{"compound": "Bi2O2Se", "space_group": "I4/mmm, tetragonal", "method": "WC", "volume [Å³/atom]": 18.8, "expt.": "volume 18.49 Å³/atom (diffraction)"}
{"compound": "CsCl-type ThP", "method": "r2SCAN", "density of states within about 0.2 eV of the Fermi level [states/eV per atom]": 0.736, "mean Fermi velocity [10⁵ m/s]": 5.158}
{"compound": "wurtzite InAs", "method": "PBE+D3", "lowest optical phonon at the zone centre (negative if imaginary) [cm⁻¹]": 36.66}
{"compound": "wurtzite HgTe", "system": "at the lattice parameters of CdTe", "method": "HSE03", "calculated band gap [eV]": 0.00, "expt.": "unstrained HgTe (phase not stated): band gap 0.0 eV (zero-gap material)"}
{"compound": "GeBi2Te4", "space_group": "I-4m2", "method": "PBE", "volume [Å³/atom]": 34.2, "expt.": "GeBi2Te4 (R-3m): volume 29.61 Å³/atom (diffraction)"}
{"compound": "cubic CdTe", "space_group": "F-43m, cubic", "system": "ε = +3.6% along [001], all other strain components zero", "method": "PET-OMat-S+D3(BJ) (machine-learned potential)", "energy relative to the unstrained cell [meV/atom]": 6.698, "uniaxial stress, positive in tension [GPa]": 1.713}
{"compound": "2H-AlN", "system": "ε_biax = +0.75% in the (0001) plane", "method": "PBE", "strain normal to the (0001) plane [%]": -0.419}
{"compound": "PtNiAl2", "space_group": "Pmn2_1, orthorhombic", "system": "ε_biax = -3% in the (100) plane", "method": "PBEsol", "density of states within about 0.2 eV of the Fermi level [states/eV per atom]": 0.328, "energy relative to the unstrained cell [meV/atom]": 17.96, "mean in-plane stress, positive in tension [GPa]": -7.108}
{"compound": "Al3InN4", "space_group": "I4/mmm", "method": "HSE06@PBE", "calculated smallest direct gap [eV]": 4.586}
{"compound": "Ir2PtNiSi4", "space_group": "Pm, monoclinic", "system": "ε_biax = -2.4% in the (100) plane", "method": "PBE", "volume [Å³/atom]": 13.9}
{"compound": "K3S2O", "space_group": "P3", "system": "+0.8% biaxial strain in the (0001) plane", "method": "PBE", "lattice constant a [Å]": 8.321, "lattice constant c [Å]": 5.502, "density [g/cm³]": 1.987, "mean distance to the nearest neighbour [Å]": 2.291, "shortest distance from K to its first shell of neighbours [Å]": 2.689, "longest distance from K to its first shell of neighbours [Å]": 2.772}
{"compound": "W2Si3C5", "space_group": "R3m, rhombohedral", "system": "-2% axial strain in the [0001] direction", "method": "PET-OMAD-S (machine-learned potential)", "energy relative to the unstrained cell [meV/atom]": 5.922, "uniaxial stress, positive in tension [GPa]": -8.428}
{"compound": "CSi2N4", "space_group": "P2_1/m, monoclinic", "method": "PET-OMAD-S (machine-learned potential)", "lowest optical phonon at the zone centre (negative if imaginary) [cm⁻¹]": 126.5}
{"compound": "Si2CGe", "space_group": "P-4m2", "system": "-1% biaxial strain in the (001) plane", "method": "SCAN", "density of states within about 0.2 eV of the Fermi level [states/eV per atom]": 0.195}
{"compound": "K5NI2", "space_group": "P4/mmm", "method": "PBE", "energy of formation [eV/atom]": -0.50}
{"compound": "CaSrNb2O6", "space_group": "P4/mmm, tetragonal", "method": "PBEsol", "volume [Å³/atom]": 12.8}
{"compound": "Na2LiNbO4", "space_group": "P-6m2", "method": "MACE-MPA-0 (machine-learned potential)", "energy of formation [eV/atom]": -1.97}
{"compound": "TiAl3-type Pd3In", "space_group": "I4/mmm", "system": "started as I4/mmm (form 2)", "method": "revPBE", "density of states within about 0.2 eV of the Fermi level [states/eV per atom]": 0.402, "mean Fermi velocity [10⁵ m/s]": 6.603, "energy relative to the I4/mmm (form 1) structure [meV/atom]": 2.350}
{"compound": "Hf4AgCu", "space_group": "C2/m, monoclinic", "method": "MACE-MPA-0 (machine-learned potential)", "remark": "without LO-TO splitting", "top optical phonon [cm-1]": 154}
{"compound": "Y3Sc2InN6", "space_group": "Pm, monoclinic", "method": "PET-MAD-S 1.6+D3(BJ) (machine-learned potential)", "energy of formation [eV/atom]": -1.78}
{"compound": "BeAl2P2S", "space_group": "P-6m2, hexagonal", "system": "at the lattice parameters of BeSc2P2S", "method": "rSCAN", "calculated smallest direct gap [eV]": 1.112}
{"compound": "ordered AlTe0.5Se0.5", "system": "isolated sheet", "method": "r2SCAN+D3(BJ)", "remark": "doubtful: it includes the strain energy of another functional's geometry", "energy of formation [eV/atom]": -0.55}
{"compound": "HfTeO4", "space_group": "Cmmm, orthorhombic", "method": "PBEsol", "volume [Å³/atom]": 13.3}
{"compound": "Pt2Ga3", "space_group": "P-3m1, trigonal", "method": "CHGNet 0.3.0 (machine-learned potential)", "lowest optical phonon at the zone centre (negative if imaginary) [cm⁻¹]": -46.28}
{"compound": "SrAl2", "space_group": "Fd-3m, cubic", "system": "at the lattice parameters of BaAl2", "method": "r2SCAN", "bulk modulus [GPa]": 35}
{"compound": "PbCdSSe", "space_group": "P-6m2", "method": "PET-OMAD-S+D3(BJ) (machine-learned potential)", "energy of formation [eV/atom]": -0.28}
{"compound": "bulk Janus 3R-MoSSe", "system": "under biaxial strain of -3% in the (0001) plane, other dimensions fixed", "method": "GFN1-xTB (tight binding)", "remark": "doubtful: it relaxed to a cell whose proportions differ from the given one's by over 8%; without LO-TO splitting", "top optical phonon [cm-1]": 377, "expt.": "MoSSe (Janus 2H-type monolayer, P3m1): highest zone-centre phonon 444 cm⁻¹ (monolayer, 10 K, Raman)"}
{"compound": "RbCuAlN2", "space_group": "P-4m2, tetragonal", "method": "MACE-MPA-0 (machine-learned potential)", "lowest optical phonon at the zone centre (negative if imaginary) [cm⁻¹]": 59.57}
{"compound": "CaGa2H2", "space_group": "P-3m1, trigonal", "method": "PET-OMat-S (machine-learned potential)", "shear modulus (Hill average) [GPa]": 31.30, "Young's modulus (Hill average) [GPa]": 76.84, "elastic constant C11 [GPa]": 111.2, "elastic constant C12 [GPa]": 40.11, "elastic constant C13 [GPa]": 20.91, "elastic constant C33 [GPa]": 61.45}
{"compound": "ordered In0.5Sc0.5N", "space_group": "P-4m2, tetragonal", "method": "PBEsol", "lowest optical phonon at the zone centre (negative if imaginary) [cm⁻¹]": 159.6, "mean electronic relative permittivity": 6.869}
{"compound": "InGaPSb", "space_group": "Pmm2, orthorhombic", "method": "PBEsol", "remark": "without LO-TO splitting", "top optical phonon [cm-1]": 300}
{"compound": "Ba2TiSnO6", "space_group": "P4/mmm", "method": "rVV10", "shear modulus (Hill average) [GPa]": 97.08, "Young's modulus (Hill average) [GPa]": 239.9}